RhNi3Zn4 (No. 123) by PBEsol+SOC → computed band gap 0.00 eV
wurtzite zinc telluride (No. 186) by DFT-HSE06 → computed band gap 2.25 eV [experiment: ZnTe (P63mc): band gap 2.3 eV (nanostructure, micro-photoluminescence of single nanowires at room temperature)]
Si2AsN3 (No. 4) by DFT-r2SCAN (remark: doubtful) → mean electron effective mass 0.72 electron masses
NaBiTe2 (No. 166) by HSE12 → computed band gap 1.75 eV
MgScNO (No. 123), +2.4% strain along the [001] axis, no transverse cell relaxation by DD-RSH-CAM → computed smallest direct gap 2.358 eV
ScAgCd2 (Fm-3m), +0.8% biaxial strain in the (111) plane by DFT-r2SCAN → density of states within about 0.2 eV of the Fermi level 0.432 states/eV per atom, mean Fermi velocity 5.872 10⁵ m/s, energy relative to the unstrained cell 1.317 meV/atom, mean in-plane stress, positive in tension 1.347 GPa
LiAg2Al (No. 225), in the YAg2Al lattice by DFT-PBEsol → electron-phonon coupling constant λ 1.011, electrons' mean free path at 300 K 5.356 nm
Ba6Sr2MgCa3 (No. 44) by DFT-r2SCAN → formation energy 0.03 eV per atom
KRbGa2F6 (No. 1) by DFT-HSE06 → computed band gap 6.23 eV
Ta10MoW (No. 12) by DFT-r2SCAN → shortest distance from Mo to its first shell of neighbours 2.783 Å, longest distance from Mo to its first shell of neighbours 2.855 Å
InBN2 (No. 115) by SevenNet-l3i5+D3(BJ) (machine-learned potential) → elastic constant C44 85.31 GPa, Poisson's ratio (Hill average) 0.293, longitudinal speed of sound in a polycrystal 7.304 km/s, transverse speed of sound in a polycrystal 3.954 km/s, elastic Debye temperature 607.5 K
Ag2Ga2GeO6 (No. 12), at a pressure of 3 GPa by DFT-HSE06 → computed band gap 2.51 eV
MoWGe2Si2 (No. 12) by DFT-r2SCAN → density 9.377 g/cm³, mean distance to the nearest neighbour 2.624 Å, lattice constant a 8.637 Å, lattice constant b 3.263 Å, lattice constant c 6.534 Å, β of the conventional cell 112.2 °
Ga2AlPAs2 (Cm) by DFT-PBEsol → hole mass (harmonic mean over directions) 0.190 m_e, shear modulus (Hill average) 44.52 GPa, Young's modulus (Hill average) 111.5 GPa, Poisson's ratio (Hill average) 0.252, Vickers hardness (empirical estimate) 6.723 GPa
CdLaYAl (No. 216), in the MgLaYAl lattice by DFT-r2SCAN (remark: without LO-TO splitting) → highest zone-center phonon frequency 201 cm⁻¹
Zr4PdZn (Cmmm) by DFT-PBEsol → density of states within about 0.2 eV of the Fermi level 0.624 states/eV per atom, shear modulus (Hill average) 39.38 GPa, Young's modulus (Hill average) 106.5 GPa, Drude plasma energy (mean over directions) 3.223 eV, resistivity times mean free path, ρλ (mean over directions) 19.27 10⁻¹⁶ Ω m², Poisson's ratio (Hill average) 0.353